Calculated properties

At the DFT-r2SCAN level, ordered W0.375Mo0.625N (space group C2/m) (remark: doubtful: the cells may differ in a second way, such as a distortion that only some of them made, so their differences needn't come from the stated change) shows a cell volume per atom of 10.0 Å³/atom.

At the MACE-MPA-0 (machine-learned potential) level, HgCd5S3Se3 (space group Cm) shows a cell volume per atom of 28.4 Å³/atom.

At the MACE-MPA-0 (machine-learned potential) level, copper scandium gallium oxide (Cu2ScGaO4) (space group P312) shows a cell volume per atom of 12.3 Å³/atom.

According to SevenNet-0 (machine-learned potential), V6As5P (space group P-62m) has a cell volume per atom of 15.0 Å³/atom.

At the PBE+rVV10L level, marcasite-type RuTe2 (space group Pnnm) (+1.2% uniaxial strain along [100]) shows a cell volume per atom of 23.3 Å³/atom. When unstrained RuTe2 (Pnnm) is measured, the volume is 22.66 Å³/atom (diffraction).

According to GFN1-xTB (tight binding), W3MoSe8 (space group P-6m2) (at 4 GPa) has a cell volume per atom of 17.9 Å³/atom.

According to DFT-PBE, Rh3Fe3AsP2 (space group Pm) (under uniaxial strain of +1.5% in the [010] direction) has a cell volume per atom of 13.1 Å³/atom.

At the DFT-r2SCAN level, hafnium indium nitride (Hf3InN4) (space group Pm-3m) shows a cell volume per atom of 11.9 Å³/atom.

At the PET-OMAD-S (machine-learned potential) level, HfZrO4 (space group Pmmn) (+1% uniaxial strain along [010]) shows a cell volume per atom of 11.0 Å³/atom.

At the EAM (force field) level, ordered W0.25Mo0.75 (space group P4/mmm) shows a cell volume per atom of 15.8 Å³/atom.

At the DFT-r2SCAN level, wurtzite Si0.5Ge0.5 shows a cell volume per atom of 21.4 Å³/atom.

At the EDIP (force field) level, 51R-SiC (space group R3m) shows a cell volume per atom of 10.4 Å³/atom. As measured, it has a volume of 10.34 Å³/atom (51-layer polytype, diffraction).